monoclinic As3 P1 Si2 Zn2 (#5) by HSEsol -> computed minimum direct energy gap 1.68 eV, computed SOC-corrected band gap 1.63 eV, theoretical density 4.49 g/cm³, energy relative to competing phases 3 meV per atom
Y2Pt2O7 (Fd-3m) by hybrid DFT (HSE06) -> computed minimum direct energy gap 3.65 eV, theoretical density 8.66 g/cm³, energy relative to competing phases -136 meV per atom
trigonal sulphur (#154) by hybrid DFT (HSE06) -> computed minimum direct energy gap 3.00 eV
monoclinic Mo1 N4 Sr3 (#15) by hybrid DFT (HSE06) -> computed minimum direct energy gap 3.01 eV
tetragonal Be1 Hg1 Te2 (#122) by HSEsol -> computed minimum direct energy gap 1.94 eV, computed SOC-corrected band gap 1.62 eV, theoretical density 7.12 g/cm³, energy relative to competing phases 18 meV per atom
tetragonal Hg4 Mg1 Te5 (#119) by hybrid DFT (HSE06) -> computed minimum direct energy gap 0.43 eV
tetragonal Ag2 Cu1 Sb1 Se4 (#82) by hybrid DFT (HSE06) -> computed minimum direct energy gap 0.30 eV
rhombohedral Al1 B6 O18 Sr6 Y1 (#148) by hybrid DFT (HSE06) -> computed minimum direct energy gap 6.85 eV, computed SOC-corrected band gap 6.82 eV
hexagonal Cu1 Se7 Sn1 Y3 (#173) by hybrid DFT (HSE06) -> computed minimum direct energy gap 1.96 eV
tetragonal Mg1 Si1 Te4 Tl2 (#121) by hybrid DFT (HSE06) -> computed minimum direct energy gap 1.15 eV
A-lanthanum(III) oxide by hybrid DFT (HSE06) -> computed minimum direct energy gap 5.42 eV [measured: La2O3 (C-form, Ia-3): optical gap 5.6 eV (film, onset of strong absorption, UV absorption edge)]
tetragonal Ca1 Ga2 Ge1 N4 (#121) by hybrid DFT (HSE06) -> computed minimum direct energy gap 2.91 eV
CaFe2O4-type BaLa2O4 by hybrid DFT (HSE06) -> computed minimum direct energy gap 4.62 eV
tetragonal Ag2 Cd1 Sn1 Te4 (#82) by hybrid DFT (HSE06) -> computed minimum direct energy gap 0.77 eV
ErVO4 (I41/amd) by hybrid DFT (HSE06) (remark: 4f levels left out) -> computed minimum direct energy gap 4.48 eV
trigonal Nb2 O8 Rb3 Sc1 (#164) by hybrid DFT (HSE06) -> computed minimum direct energy gap 5.75 eV
tetragonal Cd2 S1 Se1 (#122) by hybrid DFT (HSE06) -> computed minimum direct energy gap 1.75 eV, computed SOC-corrected band gap 1.67 eV, theoretical density 5.14 g/cm³, energy relative to competing phases 5 meV per atom
SrSnGeO5 (C2/c) by hybrid DFT (HSE06) -> computed minimum direct energy gap 4.42 eV
kyawthuite (bismuth antimonate) by r2SCANh -> computed minimum direct energy gap 4.36 eV, computed SOC-corrected band gap 4.09 eV, theoretical density 8.39 g/cm³, energy relative to competing phases -78 meV per atom
Cs2GeTe4 (Pnma) by HSE06+D3 -> computed minimum direct energy gap 0.99 eV, theoretical density 5.42 g/cm³, energy relative to competing phases -18 meV per atom [measured: Cs2GeTe4 (orthorhombic): density 5.06 g/cm³ (single crystal, X-ray density from lattice parameters)]
yttrium aluminum garnet (Y3Al5O12) by hybrid DFT (HSE06) -> computed minimum direct energy gap 6.26 eV, computed SOC-corrected band gap 6.24 eV [measured: band gap 6.5 eV (garnet, 298 K), band gap 8.0 eV]
Hf3GeO8 (I-42m) by hybrid DFT (HSE06) -> computed minimum direct energy gap 6.57 eV, computed SOC-corrected band gap 6.37 eV
orthorhombic La1 Mn1 O6 Sb1 (#33) by hybrid DFT (HSE06) -> computed minimum direct energy gap 3.24 eV
CdInAsS (R3m) by hybrid DFT (HSE06) -> computed minimum direct energy gap 0.86 eV, theoretical density 5.12 g/cm³, energy relative to competing phases 21 meV per atom